Calculated properties

Calculations on ZnSrOTe [P63mc, hexagonal] (biaxial ε∥ = -0.75%, (10-10) plane) with HSE06+BSE yield a refractive index at 589 nm with excitons of 2.735.
Calculations on InCu2Au3 [P-6m2, hexagonal] with PET-OMat-S (machine-learned potential) yield a bulk modulus of 105 GPa.
With r2SCAN meta-GGA, we obtain for ordered Ba0.5Sr0.5Te [P4/mmm, tetragonal] (uniaxial [001] strain of +2%) a theoretical smallest direct gap of 2.071 eV.
With HISS, we obtain for In3AlMg2Y6 [I4mm, tetragonal] (in the Y6Zn2AlIn3 lattice) a density of states within about 0.4 eV of the Fermi level of 0.422 states/eV per atom.
Calculations on cadmium metatantalate (CdTa2O6) [Imm2, orthorhombic] with r2SCAN+rVV10 (remark: doubtful) yield a mean electron effective mass of 0.78 electron masses.
With HSE06 hybrid DFT, we obtain for Sr2Mg2ZnAg3Si4 [Cm] a theoretical band gap of 0.00 eV.
Calculations on platinum diantimonide (PtSb2) [Fm-3m, cubic] with HSE06 hybrid DFT yield a theoretical band gap of 0.00 eV. In the lab, PtSb2 (Pa-3) shows a band gap of 0.1 eV.
With HSE06+D3(BJ), we obtain for TiSTe [P-6m2] (at 1.5 GPa) a theoretical band gap of 0.00 eV.
Calculations on nickel disilicide (NiSi2) [Fm-3m, cubic] (biaxial ε∥ = +2.4%, (111) plane) with HSE06 hybrid DFT yield a volume of 13.4 Å³ per atom. Measurements on unstrained NiSi2 (Fm-3m) find a volume of 13.17 Å³/atom (diffraction).
Calculations on Mg2Cd2HgSeTe4 [Cm] (-1% biaxial strain in the (010) plane) with PET-MAD-S 1.6+D3(BJ) (machine-learned potential) yield an energy relative to the unstrained cell of 1.216 meV/atom and a mean in-plane stress, positive in tension of -0.601 GPa.
With GGA-PBEsol, we obtain for ZnKSb [P63/mmc, hexagonal] a theoretical band gap of 0.64 eV.
With r2SCAN+D3(BJ), we obtain for InKSe2 [P-3m1, trigonal] (remark: doubtful) a mean electron effective mass of 0.17 electron masses.
With HISS+SOC, we obtain for Cs2SICl3Br2 [Fmm2, orthorhombic] (remark: doubtful: it includes the strain energy of another functional's geometry) an energy of mixing from Cs2SCl4Br2 and Cs2SI4Br2 in the I4/mmm structure of 13.61 meV/atom.
With SevenNet-l3i5 (machine-learned potential), we obtain for HfZr2TiN4 [Pmmm] a formation energy of -1.71 eV per atom.
With GGA-PBEsol, we obtain for dicadmium stannate (Cd2SnO4) [C2/m, monoclinic] a bulk modulus of 81 GPa.
Calculations on Al3Pt5 [Cmmm, orthorhombic] with EAM (force field) (remark: doubtful: it relaxed to a cell whose proportions differ from the given one's by over 8%; without LO-TO splitting) yield a highest zone-center phonon frequency of 299 cm⁻¹.